ScTi₄N₅ (scandium titanium nitride) (C2/m) by r2SCAN => E_form -1.99 eV atom⁻¹
ordered CuIn₀.₅Ga₀.₅Se₂ (I4̄2m) by r2SCAN => E_form -0.56 eV atom⁻¹
RbEr2Cu3Se5 (Cmcm) by r2SCAN => E_form -1.31 eV atom⁻¹
KGdSe₄ (potassium gadolinium selenide) (P4/nbm) by r2SCAN => E_form -1.34 eV atom⁻¹
Gd₇YMo₁₂O₄₈ (gadolinium yttrium molybdenum oxide) (Cm) by r2SCAN => E_form -2.69 eV atom⁻¹
Li-Pd-Ag compound LiPd₂Ag₃ (Cmmm) by r2SCAN => E_form -0.17 eV atom⁻¹
Sc-Cu-Au compound Sc₂CuAu (P4/mmm) by r2SCAN+rVV10 => E_form -0.56 eV atom⁻¹
GaVF₆ (gallium vanadium fluoride) (R3̄) by r2SCAN+rVV10 => E_form -3.12 eV atom⁻¹
Cu2 S2 Se1 Zr1 (C2/m) by r2SCAN => E_form -0.99 eV atom⁻¹
BiScO₃ (bismuth scandium oxide) (R3c) by HSE06 => E_form -2.39 eV atom⁻¹
Mg₂InN (magnesium indium nitride) (P6₃/mmc) by r2SCAN => E_form -0.56 eV atom⁻¹
NbCo4Ga3 (Im-3m) by r2SCAN => E_form -0.19 eV atom⁻¹
KBiTe₂ (potassium bismuth telluride) (R3̄m) by PBEsol => E_form -0.60 eV atom⁻¹
Sc2S5O13 (P-1) by r2SCAN+rVV10 => E_form -1.82 eV atom⁻¹
Zr-Cu-Zn compound ZrCu₂Zn (Fm3̄m) by r2SCAN+rVV10 => E_form -0.25 eV atom⁻¹
Ba2Pd8As (Amm2) by r2SCAN => E_form -0.56 eV atom⁻¹
rocksalt YN by r2SCANh => E_form -1.97 eV atom⁻¹; vs lab value: formation enthalpy -299.2 kJ/mol (cubic, 298 K)
Sr₃Ga₃N₅ (strontium gallium nitride) (P1̄) by r2SCAN+rVV10 => E_form -0.83 eV atom⁻¹
Y₄Al₂O (yttrium aluminum oxide) (I4/mmm) by r2SCAN => E_form -1.13 eV atom⁻¹
Ac₅Ir₂O₁₂ (actinium iridium oxide) (C2/m) by r2SCAN => E_form -2.77 eV atom⁻¹
ordered Ga₀.₇₅Al₀.₂₅N (P4̄m2) by r2SCAN => E_form -0.89 eV atom⁻¹
Zn₂Ta₂O₇ (zinc tantalum oxide) (C2/m) by r2SCANh => E_form -2.50 eV atom⁻¹
As4 Ge1 Te7 (P3̄m1) by r2SCAN => E_form 0.02 eV atom⁻¹
Mo2N (P63/mmc) by r2SCAN => E_form -0.34 eV atom⁻¹; vs lab value: Mo2N (I41/amd): formation enthalpy -69.61 kJ/mol (powder, 298 K, combustion calorimetry)
Ti-Ta-Re compound TiTa₆Re₅ (P4/mmm) by r2SCAN+rVV10 => E_form -0.47 eV atom⁻¹
B1 S3 Sc4 (Cmmm) by r2SCAN => E_form -1.79 eV atom⁻¹
Fe₅Ga₃Ge₂ (iron gallium germanide) (P4/mmm) by r2SCAN => E_form 0.08 eV atom⁻¹
Zr₄O (zirconium oxide) (R3̄) by r2SCAN => E_form -1.22 eV atom⁻¹
InSe (indium selenide) (I4/mmm) by r2SCAN => E_form -0.61 eV atom⁻¹; vs lab value: InSe (rhombohedral, R3m): formation enthalpy -118 kJ/mol (298 K)
Ba1 Ge3 O9 Si1 (P6̄c2) by r2SCAN => E_form -2.30 eV atom⁻¹
monoclinic CoGe by r2SCAN => E_form -0.05 eV atom⁻¹
α-CdCrO₄ by r2SCAN => E_form -1.72 eV atom⁻¹